trigonal SnSi2 (tin silicide) (space group P3m1) was studied in DFT (PBEsol), where its elastic constant C44 equals 38.04 GPa, its Poisson's ratio (Hill average) equals 0.251, its Vickers hardness (empirical estimate) equals 6.180 GPa, its longitudinal speed of sound in a polycrystal equals 5.582 km/s, its transverse speed of sound in a polycrystal equals 3.220 km/s and its elastic Debye temperature equals 366.4 K.
A sheet of SnPbSeTe was studied in PET-OMAD-S (machine-learned potential) (remark: doubtful), where its mean in-plane Young's modulus of the sheet equals 38.70 N/m.
Within DFT (PBEsol), Ag2TaNbO6 (space group R3) (+3.6% biaxial strain in the (0001) plane, other dimensions held) (remark: doubtful) is found to have a hole mass (harmonic mean over directions) of 2.194 m_e.
NaCuCl2 (space group R-3m) (on the lattice of NaCuBr2) was studied in DFT (r2SCAN), where its computed band gap equals 1.5 eV.
Within GLLB-SC, tetragonal Mg4CBr4 (space group I4/mmm) (under an applied pressure of 1.5 GPa) (remark: doubtful) is found to have a hole mass (harmonic mean over directions) of 0.683 m_e.
Within SevenNet-l3i5 (machine-learned potential), CdSnO2 (space group P4mm) (remark: doubtful: it includes the strain energy of another functional's geometry) is found to have a formation energy of -1.0 eV/atom.
Within PBE+D3(BJ), orthorhombic W3MoSe4Te4 (space group Pmm2) ([001] axis strained uniaxially by -2%) is found to have a longest distance from W to its first shell of neighbours of 2.709 Å and a mean transverse strain of 0.407 %.
As measured, LaScO3 (Pnma) has a volume of 13.31 Å³/atom (diffraction). orthorhombic LaScO3 (space group Pnma) was studied in DFT (PBE), where its volume equals 14 Å³/atom.
tetragonal KMgSb (potassium magnesium antimonide) (space group P4/nmm) (biaxially strained by -1.5% in the (110) plane) was studied in DFT (LDA), where its computed band gap equals 1.2 eV.
monoclinic CdCr2Al2O7 (cadmium chromium aluminum oxide) (space group C2/c) was studied in DFT (r2SCAN), where its computed gap between filled and empty bands at the mesh's k-points, which can be wider than the band gap (0 if under 0.1 eV) equals 1.31 eV.
rhombohedral BiAlO3 (bismuth aluminum oxide) (space group R-3c) was studied in DFT (LDA), where its volume equals 10 Å³/atom.
cubic AgMo7 intermetallic (space group Im-3m) was studied in DFT (PBEsol), where its density equals 10.48 g/cm³, its mean distance to the nearest neighbour equals 2.717 Å, its lattice constant a equals 6.275 Å and its mean distance from the Ag site to its 8 nearest neighbours equals 2.717 Å.
Within PW91, Li2In3Sn2Pb (space group Pmmm) is found to have a volume of 26 Å³/atom.
In the lab, CdMnTe2 (alloy, F-43m) shows a band gap of 2.2 eV (293 K, optical absorption edge). rhombohedral CdMnTe2 (cadmium manganese telluride) (space group R3m) was studied in DFT (PBEsol) (remark: not the ground state), where its computed band gap equals 0.4 eV.
Within DFT (LDA), rhombohedral CdSiN2 (space group R3m) (biaxially strained by +0.5% in the (0001) plane) is found to have an energy relative to the unstrained cell of 0.236 meV/atom and a mean in-plane stress, positive in tension of 1.405 GPa.
Measurements on GaN (F-43m) find a highest zone-centre phonon of 552 cm⁻¹. zinc-blende GaN (space group F-43m) was studied in LAK (remark: without LO-TO splitting), where its highest zone-center phonon equals 547 cm-1.
Within SevenNet-l3i5 (machine-learned potential), GeZrO3 (space group Pm-3m) is found to have a formation energy of -1.9 eV/atom.
orthorhombic HfTi2VO8 (hafnium titanium vanadium oxide) (space group Pmmm) (+2% strain along [001], no Poisson relaxation) was studied in DFT (PBE), where its mean distance to the nearest neighbour equals 1.975 Å, its shortest distance from O to its first shell of neighbours equals 1.927 Å and its longest distance from O to its first shell of neighbours equals 2.114 Å.
Measurements on unstrained Si2N2O (Cmc21) find a volume of 11.82 Å³/atom (diffraction). Within revPBE+D3(BJ), sinoite (disilicon dinitride oxide) (biaxially strained by +0.5% in the (001) plane) is found to have a volume of 12 Å³/atom.
orthorhombic Ga3AsSb2 (space group Imm2) ([100] axis strained uniaxially by -2.4%) was studied in DFT (PBE), where its lattice constant a equals 4.189 Å, its lattice constant b equals 12.86 Å, its lattice constant c equals 6.107 Å, its density equals 5.325 g/cm³, its mean distance to the nearest neighbour equals 2.550 Å and its shortest distance from Ga to its first shell of neighbours equals 2.494 Å.
Within DFT (LDA), ZrMo3N4 (space group P-3m1) (at 3 GPa) is found to have a density of states within about 0.2 eV of the Fermi level of 0.383 states/eV per atom.
monoclinic Al7P4As3 (space group Cm) was studied in PET-OMAD-S (machine-learned potential), where its bulk modulus equals 77 GPa.
InGaAl2O6 (space group Cm) (+1% uniaxial strain along [001]) was studied in PET-OMat-S (machine-learned potential) (remark: doubtful: it relaxed to a cell whose proportions differ from the given one's by over 8%), where its energy relative to the unstrained cell equals 0.498 meV/atom and its uniaxial stress, positive in tension equals 1.379 GPa.
LuNaSSe (space group I41md) (+1.5% uniaxial strain along [110]) was studied in PET-MAD-S 1.6 (machine-learned potential), where its energy relative to the unstrained cell equals 1.515 meV/atom and its uniaxial stress, positive in tension equals 1.420 GPa.